{"formula": "orthorhombic Mg2CrP2O9", "sg": "Iba2, No. 45", "xc": "PBE+U", "length of lattice vector a [Å]": 8.973, "cell parameter along the b axis [Å]": 8.999, "unit-cell parameter c [Å]": 9.198}
{"formula": "In3NPAs", "sg": "P3m1", "case": "+1.5% uniaxial strain along [0001]", "xc": "DFT-PBE", "length of lattice vector a [Å]": 4.025, "unit-cell parameter c [Å]": 10.21, "crystallographic density Dx [g/cm3]": 5.380, "mean distance to the closest neighbouring atom [Å]": 2.402, "d_min(N–first shell) [Å]": 2.183, "longest N–neighbour distance in the first coordination sphere [Å]": 2.395}
{"formula": "trigonal ordered AlAs0.5Sb0.5", "sg": "P3m1, No. 156", "case": "+3% axial strain in the [1-100] direction", "xc": "DFT-PBE", "length of lattice vector a [Å]": 4.305, "unit-cell parameter c [Å]": 6.921, "crystallographic density Dx [g/cm3]": 3.821, "mean distance to the closest neighbouring atom [Å]": 2.550, "d_min(Al–first shell) [Å]": 2.498, "longest Al–neighbour distance in the first coordination sphere [Å]": 2.699}
{"formula": "Sn8STe7", "sg": "Pmmm", "case": "-1% biaxial strain in the (100) plane", "xc": "DFT-PBEsol", "length of lattice vector a [Å]": 4.418, "cell parameter along the b axis [Å]": 8.673, "unit-cell parameter c [Å]": 12.32, "crystallographic density Dx [g/cm3]": 6.594, "mean distance to the closest neighbouring atom [Å]": 3.034, "d_min(Sn–first shell) [Å]": 2.909}
{"formula": "monoclinic TaNbO5", "sg": "P2/m, No. 10", "xc": "DFT-PBEsol", "length of lattice vector a [Å]": 6.796, "cell parameter along the b axis [Å]": 3.855, "unit-cell parameter c [Å]": 7.677, "crystallographic density Dx [g/cm3]": 6.094, "mean distance to the closest neighbouring atom [Å]": 1.927, "interaxial angle β in the conventional cell [deg]": 106.5}
{"formula": "α-Ti", "xc": "DFT-PBEsol", "length of lattice vector a [Å]": 2.902, "unit-cell parameter c [Å]": 4.591, "crystallographic density Dx [g/cm3]": 4.747, "mean distance to the closest neighbouring atom [Å]": 2.842, "shortest Ti–X distance (X any atom) [Å]": 2.842, "observed": "a = 2.95, c = 4.72 Å (α, hcp, phase stable below 880 C), density = 4.507 g/cm³ (α, hcp)"}
{"formula": "tetragonal CeAsS", "sg": "P4/nmm, No. 129", "xc": "DFT-PBE", "length of lattice vector a [Å]": 3.945, "unit-cell parameter c [Å]": 8.457, "crystallographic density Dx [g/cm3]": 6.236, "mean distance to the closest neighbouring atom [Å]": 2.841}
{"formula": "C14 SrMg2", "xc": "DFT-PBE", "length of lattice vector a [Å]": 6.507, "unit-cell parameter c [Å]": 10.25, "crystallographic density Dx [g/cm3]": 2.408, "mean distance to the closest neighbouring atom [Å]": 3.351, "shortest Mg–X distance (X any atom) [Å]": 3.180, "observed": "a = 6.475, c = 10.433 Å"}
{"formula": "orthorhombic Mn3Ni3Sn2", "sg": "Amm2, No. 38", "case": "biaxial ε∥ = -1.2%, (001) plane", "xc": "DFT-PBEsol", "length of lattice vector a [Å]": 4.151, "cell parameter along the b axis [Å]": 5.273, "unit-cell parameter c [Å]": 9.450, "crystallographic density Dx [g/cm3]": 9.287, "mean distance to the closest neighbouring atom [Å]": 2.501, "d_min(Ni–first shell) [Å]": 2.481}
{"formula": "monoclinic Mn3NiV8O16", "sg": "Cm, No. 8", "xc": "PBE+U", "length of lattice vector a [Å]": 10.64, "cell parameter along the b axis [Å]": 6.091, "unit-cell parameter c [Å]": 10.61, "interaxial angle β in the conventional cell [deg]": 109.7}
{"formula": "MnFe3", "sg": "C2/m", "xc": "DFT-PBE", "length of lattice vector a [Å]": 4.379, "cell parameter along the b axis [Å]": 2.453, "unit-cell parameter c [Å]": 8.211, "crystallographic density Dx [g/cm3]": 8.457, "mean distance to the closest neighbouring atom [Å]": 2.431, "interaxial angle β in the conventional cell [deg]": 97.79}
{"formula": "trigonal Ta3NbS7Se", "sg": "P3m1, No. 156", "case": "biaxial ε∥ = +1.5%, (0001) plane", "xc": "PBE+D3(BJ)", "length of lattice vector a [Å]": 3.368, "unit-cell parameter c [Å]": 23.35, "crystallographic density Dx [g/cm3]": 6.798, "mean distance to the closest neighbouring atom [Å]": 2.488, "d_min(Se–first shell) [Å]": 2.599, "longest Se–neighbour distance in the first coordination sphere [Å]": 2.599}